According to DD-r2SCANH, ferroelectric LiNbO$_3$ (#161) has a theoretical E$_g$^dir of 5.886 eV. In the lab, it shows a smallest direct gap of 4.0 eV (single crystal, 298 K, direct transition).

At the M11 level, HfO$_3$Sn (#160) shows a theoretical E$_g$^dir of 8.996 eV.

According to DD-r2SCANH+SOC, β-BrHfN has a theoretical E$_g$^dir of 4.030 eV.

At the SCAN level, ordered BCl$_{1.5}$I$_{1.5}$ (#6) (at 3 GPa) shows a theoretical E$_g$^dir of 3.052 eV.

According to HSE06 hybrid DFT, BiVO4 (C2) has a theoretical E$_g$^dir of 4.463 eV and an optical transition energy (median) of 8.124 eV.

According to HSE06+D3, Ca2In2S5 (P-3m1) (-1.6% biaxial strain in the (0001) plane) has a theoretical E$_g$^dir of 1.856 eV, an elastic strain energy of 4.358 meV/atom and a mean in-plane stress (negative in compression) of -1.710 GPa.

At the HSE06 hybrid DFT level, CoAsS (Pmn21) (+2.4% shear strain between [010] and [001]) shows a theoretical E$_g$^dir of 1.748 eV.

According to DFT-LDA, defect stannite In$_2$Se$_4$Zn (#121) has a theoretical E$_g$^dir of 0.692 eV. In the lab, In2Se4Zn (I-42m) shows a band gap of 1.82 eV (film, 293 K, optical absorption).

According to HISS, FrO$_4$Rb$_2$Ta (#121) has a theoretical E$_g$^dir of 5.544 eV.

According to GW (G0W0@r2SCAN), CSi (#136) (-1% uniaxial strain along [100]) has a theoretical E$_g$^dir of 3.932 eV. Experimentally, unstrained CSi (3C, F-43m) has a smallest direct gap of 6.0 eV (298 K).

At the HSE06 hybrid DFT level, monoclinic wolframite NbO$_4$Sc shows a theoretical E$_g$^dir of 5.174 eV. Measurements on it find a band gap of 4.8 eV (monoclinic wolframite-type, powder, UV-vis diffuse reflectance).

According to GAM, GeO$_4$Zn$_2$ (#121) (on the lattice of Zn2SiO4) has a theoretical E$_g$^dir of 2.692 eV. Experimentally, unstrained GeO4Zn2 (R-3) has a band gap of 4.68 eV.

At the HSE06 hybrid DFT level, BaTe (#221) (-1.5% biaxial strain in the (001) plane) shows a theoretical E$_g$^dir of 1.634 eV.

According to DSH, Br$_2$CaZn (#166) (on the lattice of CaHgBr2) has a theoretical E$_g$^dir of 4.238 eV.

According to HSE06 hybrid DFT, Cd$_3$HgTe$_6$Zn$_2$ (#8) (+1% biaxial strain in the (100) plane) has a theoretical E$_g$^dir of 1.284 eV, an elastic strain energy of 0.986 meV/atom and a mean in-plane stress (negative in compression) of 0.474 GPa.

At the GW (G0W0@PBEsol) level, Cu2BeSiS3Se (Cm) shows a theoretical E$_g$^dir of 2.192 eV.

At the GLLB-SC level, Mg2Sn2Se3Te (Cm) (-3% biaxial strain in the (100) plane) shows a theoretical E$_g$^dir of 1.145 eV.

At the DSH level, Li2AlIrO4 (P2/m) (-2% biaxial strain in the (100) plane) shows a theoretical E$_g$^dir of 5.287 eV.

At the PBE0 level, Mg$_2$O$_3$Zn (#139) (-1.2% uniaxial strain along [110]) shows a theoretical E$_g$^dir of 5.919 eV.

At the r2SCAN meta-GGA level, BaO$_4$Pb$_3$ (#107) (+1.5% uniaxial strain along [100], other dimensions held) shows a theoretical E$_g$^dir of 2.542 eV.

According to B1WC, BiRhS (#198) has a theoretical E$_g$^dir of 1.499 eV.

According to HSE06 hybrid DFT, BeS$_2$Zn (#156) has a theoretical E$_g$^dir of 4.353 eV.

At the HSEsol level, α-SSn (+2% biaxial strain in the (100) plane) shows a theoretical E$_g$^dir of 1.770 eV. Experiment gives unstrained SSn (orthorhombic, Pnma) a smallest direct gap of 1.3 eV.

According to DFT-LDA, BiGa$_2$O$_8$Sb (#71) (on the lattice of Al2BiSbO8) has a theoretical E$_g$^dir of 0.428 eV.

According to PBEsol0, CdAlSbSe (R3m) (-1.2% biaxial strain in the (0001) plane) has a theoretical E$_g$^dir of 1.703 eV.

According to LDA (VWN), ordered Mg$_{0.75}$Zn$_{0.25}$O (#221) (-4.5% uniaxial strain along [111], other dimensions held) has a theoretical E$_g$^dir of 3.588 eV.

At the DFT (PBEsol) level, ScNaS2 (R-3m) shows a theoretical E$_g$^dir of 2.396 eV.

At the r2SCAN meta-GGA level, GaOPS$_3$ (#1) (+1.2% uniaxial strain along [001]) shows a theoretical E$_g$^dir of 3.437 eV.

According to M08-SO, La2OSeF2 (R-3m) has a theoretical E$_g$^dir of 5.441 eV.

At the GW (G0W0@r2SCAN) level, Ca$_2$GaIn$_3$Te$_8$ (#6) (+3.6% biaxial strain in the (010) plane) shows a theoretical E$_g$^dir of 1.975 eV.

According to GW (G0W0@r2SCAN), ordered BaSe$_{0.25}$Te$_{0.75}$ (#65) (on the lattice of Pb4SeTe3) has a theoretical E$_g$^dir of 1.813 eV.

At the HSE06 hybrid DFT level, CsGeI$_6$Sb (#149) shows a theoretical E$_g$^dir of 3.101 eV.